{"compound": "Cd2MgS2Se", "space_group": "Imm2", "system": "at p = 1 GPa", "method": "r2SCAN", "remark": "without LO-TO splitting", "highest optical phonon frequency at Γ [cm-1]": 342}
{"compound": "scheelite-type LuVO4", "space_group": "I41/a", "system": "+1% biaxial strain in the (110) plane, other dimensions held", "observed": "unstrained LuVO4 (I41/a): highest zone-centre phonon = 830 cm⁻¹ (Raman)", "method": "r2SCAN", "remark": "without LO-TO splitting", "highest optical phonon frequency at Γ [cm-1]": 833}
{"compound": "O2Sr", "space_group": "C2/c", "system": "at p = 5 GPa", "observed": "O2Sr (I4/mmm) at ambient pressure: highest zone-centre phonon = 865 cm⁻¹ (powder, Raman)", "method": "PBEsol", "remark": "without LO-TO splitting", "highest optical phonon frequency at Γ [cm-1]": 959}
{"compound": "CuHg2InSe4", "space_group": "I-42m", "system": "on the lattice of CuHg2GaSe4", "method": "PBEsol", "remark": "without LO-TO splitting", "highest optical phonon frequency at Γ [cm-1]": 225}
{"compound": "ordered Hg0.25Cd0.75S0.75Se0.25", "space_group": "R3m", "system": "cell parameters taken from HgZn3S3Se", "method": "B3LYP", "remark": "without LO-TO splitting", "highest optical phonon frequency at Γ [cm-1]": 353}
{"compound": "F3MoO3Rb3", "space_group": "R3", "method": "HISS", "remark": "without LO-TO splitting", "highest optical phonon frequency at Γ [cm-1]": 973}
{"compound": "AsBa2", "space_group": "Fm-3m", "method": "PET-OMAD-S (machine-learned potential)", "remark": "without LO-TO splitting", "highest optical phonon frequency at Γ [cm-1]": 133}
{"compound": "AuCaGaIn", "space_group": "C2/m", "method": "HSE06", "remark": "without LO-TO splitting", "highest optical phonon frequency at Γ [cm-1]": 200}